DFT results

| Formula | Symmetry | Case | Method | Remark | Result | experiment |
|---|---|---|---|---|---|---|
| half-Heusler CoHfSb | - | - | vdW-DF-cx | - | calculated band gap 1.14 eV | - |
| huanzalaite (WMgO4) | - | - | r²SCAN | - | cell parameter a 4.685 Å; b lattice parameter 5.687 Å; unit-cell parameter c 4.923 Å; lattice parameter β 90.50 ° | a = 4.688 Å (single crystal, 293 K, single-crystal X-ray diffraction, on the paper's own axes) |
| α-MoSi2 | I4/mmm | - | revPBE+D3 | - | second-order elastic constant C33 575 GPa; second-order elastic constant C44 227 GPa; second-order elastic constant C66 227 GPa | C33 = 514 GPa (C11b, single crystal, 0 K values), C44 = 204.2 GPa, C66 = 193.6 GPa |
| Li2B4O7 | I41cd | - | B3LYP | - | heat of formation -2.66 eV per atom | formation enthalpy = -804 kcal/mol (298 K) |
| cubic CaF2 | - | - | r2SCAN+D3 | - | calculated minimum direct band gap 8.36 eV | smallest direct gap = 12.1 eV (far-UV reflectance) |
| zinc-blende AlP | - | - | HSE06 | - | calculated band gap 2.30 eV | band gap = 2.5 eV (300 K) |
| C15 NbCr2 | Fd-3m | - | r²SCAN | - | spin contribution to the Nb magnetic moment 0.00 μ_B; spin contribution to the Cr magnetic moment 0.00 μ_B | - |
| VNa3B6O13 | P212121 | - | revPBE | it relaxed far from the starting structure | cell parameter a 7.872 Å; b lattice parameter 10.449 Å; unit-cell parameter c 13.217 Å | a = 7.736, b = 10.188, c = 12.57 Å (273 K, diffraction, on the paper's own axes) |
| CsTa3O12Se2 | P-3m1 | geometry: r2SCAN | evGW0 | - | calculated band gap 5.01 eV | - |
| AuRbI3 | C2/m | - | r2SCAN, corrected for spin-orbit coupling | - | calculated band gap 0.73 eV | band gap = 1.11 eV (distorted double perovskite, monoclinic, powder absorption spectroscopy) |
| Co3LuB2 | P6/mmm | - | r2SCAN+D3 | - | heat of formation -0.47 eV per atom | - |
| FeGdO3 | Pnma | - | PBE | of the electrons alone, at long wavelengths | index of refraction 3.38; birefringence δ 0.168 | - |
| cubic SrF2 | Fm-3m | - | HSEsol | - | bulk modulus K 77 GPa | bulk modulus = 71.3 GPa (fluorite, 295 K, adiabatic, ultrasonic pulse) |
| Li6Rb5B11O22 | C2 | - | AM05 | - | cell parameter a 11.771 Å; b lattice parameter 7.165 Å; unit-cell parameter c 13.933 Å; lattice parameter β 107.93 ° | - |
| L21 GaVNi2 | - | - | optB86b-vdW | - | cell volume per atom 11.9 A^3/atom | volume = 12.23 Å³/atom (diffraction) |
| CdCs2Ge3Se8 | P212121 | at the r2SCAN+rVV10 geometry | r2SCAN with spin-orbit coupling | - | calculated band gap 1.81 eV | band gap = 2.49 eV (orthorhombic) |
| In2Li2GeS6 | Cc | geometry: r2SCAN | DD-RSH-CAM with spin-orbit coupling | - | calculated minimum direct band gap 3.89 eV | band gap = 3.45 eV |
| SnGaKSe4 | I222 | - | PBE | - | cell volume per atom 33.9 A^3/atom | - |
| 1T-TiSe2 | - | - | r2SCAN-L | - | heat of formation -1.25 eV per atom | - |
| BaLiB9O15 | R-3c | - | SCAN | - | cell volume per atom 11.4 A^3/atom | volume = 11.43 Å³/atom (diffraction) |
| B2 CoAl | Pm-3m | - | revPBE+D3 | - | cell volume per atom 11.0 A^3/atom | - |
| tetragonal scheelite VBiO4 | I41/a | - | r2SCANh | - | low-frequency dielectric constant 93.9 | VBiO4 (monoclinic scheelite): static permittivity = 68 (ceramic, at microwave frequency) |
| ZnErCsTe3 | Cmcm | - | r2SCAN+rVV10 | - | cell volume per atom 35.0 A^3/atom | volume = 35.01 Å³/atom (153 K, diffraction) |
| NaCl-type CeN | - | - | r2SCAN0 | - | heat of formation -1.72 eV per atom | formation enthalpy = -1.692 eV/atom (298 K) |